DFT results

Calculations on the (010) surface of magnesium zinc oxide Mg3ZnO4 in C2/m (thickness t = 4.5 Å) with PBEsol yield a computed band-gap energy of 0.70 eV.
Calculations on an isolated sheet of 3R-MoSSe in R3m (2L) with HSE06 yield a computed band-gap energy of 1.36 eV. As measured, MoSSe (P3m1) has a band gap of 1.96 eV (film, 1 layer, 13 K, scanning tunnelling spectroscopy).
With PBE, we obtain for the (001) surface of yttrium niobium oxide YNbO4 in P2/c (thickness t = 10.6 Å) a computed band-gap energy of 3.51 eV. As measured, bulk YNbO4 (monoclinic fergusonite, C2/c) has a band gap of 4.55 eV (powder, UV-vis diffuse reflectance).
Calculations on the (11-20) surface of lanthanum silver oxide LaAgO2 in P63/mmc (thickness t = 9.6 Å) with r2SCAN yield a computed band-gap energy of 2.69 eV.
Calculations on a CdHgSTe(11-20) slab in P3m1 (thickness t = 6.6 Å) with HSE06 yield a computed band-gap energy of 2.16 eV.
With PBEsol+D3, we obtain for a 4H-ZnS(10-10) slab (thickness t = 16.7 Å) a computed band-gap energy of 2.01 eV. In experiments on bulk ZnS (4H, P63mc), the band gap is 3.85 eV.
Calculations on an isolated sheet of 4H-SnS2 (1L) with r2SCAN+rVV10 yield a computed band-gap energy of 1.89 eV. Measurements on bulk SnS2 (4-layer polytype, P63mc) find a band gap of 2.22 eV (optical absorption).
Calculations on 3R-CuInO2 with PBE+D3 yield a computed band-gap energy of 0.27 eV.
Calculations on a Cd5S3Se2(11-20) slab in R3m (thickness t = 8.5 Å) with revPBE+D3 yield a computed band-gap energy of 1.78 eV.
Calculations on Sc4O3Se2S in C2 with LDA yield a computed band-gap energy of 0.68 eV.
With PBEsol, we obtain for SrAg2 intermetallic in Imma a computed band-gap energy of 0.00 eV.
Calculations on wurtzite AlP with AM05 yield a computed band-gap energy of 1.87 eV. In experiments on AlP (zincblende, F-43m), the band gap is 2.45 eV (298 K, indirect).
Calculations on the (010) surface of tantalum tungsten nitride TaWN2 in Cm (thickness t = 4.5 Å) with PBEsol yield a computed band-gap energy of 0.00 eV.
Calculations on a film with its surfaces parallel to the (100) planes of titanium nickel silicide TiNiSi2 (thickness: approx. 8 Å, indexing: ordered cell, substitution: Nb for outermost Ti) with PBEsol yield a computed band-gap energy of 0.00 eV.
With HSE06@PBE, we obtain for InGaN2 in Pmc21 a computed band-gap energy of 1.38 eV. When In0.5Ga0.5N (alloy, wurtzite, P63mc) is measured, the band gap is 1.75 eV (film, 295 K, optical absorption).
Calculations on a rutile GeO2(100) slab in P42/mnm (thickness t = 6.7 Å) with HSE06 yield a computed band-gap energy of 3.73 eV. Experiment gives bulk GeO2 (rutile, P42/mnm) a band gap of 4.68 eV (10 K, optical absorption).
With HSE06, we obtain for a sheet of VSnS4 in P2/m (3 layers) a computed band-gap energy of 0.00 eV.
Calculations on HfSiO4 in F-43m with LDA yield a computed band-gap energy of 4.66 eV. In experiments on HfSiO4 (amorphous), the band gap is 6.0 eV.
Calculations on an isolated sheet of indium gallium selenide InGaSe2 in P63mc (4L) with LDA+SOC yield a computed band-gap energy of 0.41 eV.
With HSE06, we obtain for ScAl3O6 in P-3m1 a computed band-gap energy of 5.78 eV.
Calculations on the (001) surface of zinc tin oxide ZnSnO3 in C2/m (thickness t = 17.4 Å) with HSE06@PBE yield a computed band-gap energy of 3.14 eV. Experiment gives bulk ZnSnO3 (R-3) a band gap of 3.7 eV (powder, optical absorption).
Calculations on the (11-20) surface of sodium bismuth sulfide NaBiS2 in R-3m (thickness t = 6.0 Å) with HSE06@PBE yield a computed band-gap energy of 1.03 eV. In experiments on NaBiS2 (alloy, Fm-3m), the band gap is 1.4 eV (nanostructure, optical absorption).
With HSE03, we obtain for La4N2S3 in Pnnm a computed band-gap energy of 1.78 eV.
With r2SCAN, we obtain for BeZn2S2Se in Imm2 a computed band-gap energy of 3.19 eV.